Calculated properties

[revPBE] β-NiMn, (110) facet, film 4.1 angstroms in thickness: magnetization M = 2.24 μ_B/atom
[PBE] Ga2Al2N3As (space group P3m1, No. 156): mean density of states in a window of roughly ±0.4 eV centred on EF = 0.152 states/eV per atom
[PBEsol] Ga3Al3As2N4 (space group Cm, No. 8): calculated energy gap = 1.68 eV
[PET-OMAD-S (machine-learned potential)] PdAuSn8 (space group C222, No. 21), (010) facet, film 5.9 angstroms in thickness: surface formation energy = 0.36 J/m²
[PBE] La2NP (space group R-3m), O substituting for N, under +1% of biaxial strain in the (0001) plane ({111} on the underlying cubic axes), 1 in 7: mean density of states in a window of roughly ±0.4 eV centred on EF = 0.138 states/eV per atom
[PBE] LaB6 (space group Pm-3m), (110) surface, 5.9 Å film: mean density of states in a window of roughly ±0.2 eV centred on EF = 0.482 states/eV per atom
[PBE+D3(BJ)] Ca4P2O (space group I4/mmm), (100) surface, 6.8 Å film (remark: doubtful: it includes the strain energy of another functional's geometry): surface formation energy = 1.24 J/m²
[HSE06@PBE] rutile-type SiO2, (110) facet, film 11.9 angstroms in thickness: calculated lowest direct band-gap energy E_dir = 5.985 eV; vs experimental value: bulk SiO2 (P42/mnm): optical gap = 8.75 eV (single crystal, 290 K, optical absorption threshold)